Calculated properties

Q: What does PBEsol give for SnPb7Pt2 (space group Cm, #8) ((001) biaxial strain, ε = -1%)?
A: The volume is 26.1 Å³/atom.

Task: estimate the PBE+D3(BJ) result for PtTaTe4 (space group C2/m, #12) (4 GPa).
Answer: volume 24.4 Å³/atom

Task: estimate the rev-vdW-DF2 result for MoZrSe4 (space group P-6m2) (+1% biaxial strain in the (0001) plane).
Answer: volume 23.1 Å³/atom

Task: estimate the BLYP result for Fe3Sn (space group P63/mmc) (spins ferromagnetic).
Answer: volume 15.0 Å³/atom
Experimentally, Fe3Sn (P63/mmc) has a volume of 13.98 Å³/atom (diffraction).

Task: estimate the LDA result for ordered Ge0.5Si0.5O2 (space group P-42_1m, #113).
Answer: volume 8.3 Å³/atom

Task: estimate the r2SCAN+SOC result for wurtzite GeC (space group P63mc) (started as wurtzite).
Answer: volume 11.9 Å³/atom

Q: What does rVV10 give for MoWS2Te2 (space group P-6m2, #187) ((0001) biaxial strain, ε = -0.8%)?
A: The volume is 22.0 Å³/atom.

Task: estimate the PET-OMat-S (machine-learned potential) result for In4Cu3 (space group I4/mmm, #139).
Answer: volume 20.0 Å³/atom

Q: What does PBE give for PtCoSi2Ge2 (space group R-3m, #166)?
A: The volume is 15.8 Å³/atom.

Task: estimate the PBE result for hcp Mo.
Answer: volume 16.1 Å³/atom
In the lab, Mo (Im-3m) shows a volume of 15.58 Å³/atom (diffraction).

Q: What does SevenNet-l3i5 (machine-learned potential) give for CaTiN2 (space group P-6m2)?
A: The volume is 13.9 Å³/atom.
Experiment gives CaTiN2 (Pmmn) a volume of 13.41 Å³/atom (293 K, diffraction).

Task: estimate the PET-MAD-S 1.6 (machine-learned potential) result for ordered Ge0.25Si0.75 (space group R3m, #160) ((0001) biaxial strain, ε = +1.5%).
Answer: volume 21.2 Å³/atom

Q: What does PBE+D3(BJ) give for Sn2ZrHfS8 (space group P3m1, #156)?
A: The volume is 22.3 Å³/atom.

Task: estimate the SevenNet-l3i5 (machine-learned potential) result for KNb4O5F (space group P4/mmm).
Answer: volume 13.7 Å³/atom
Experiment gives it a volume of 13.15 Å³/atom (diffraction).

Task: estimate the PBEsol result for ordered Ta0.5Nb0.5N (space group Pm, #6) (ε_[100] = +1%, uniaxial).
Answer: volume 11.3 Å³/atom

Q: What does r2SCAN give for Cu2LaSi2 (space group I4/mmm, #139)?
A: The volume is 17.0 Å³/atom.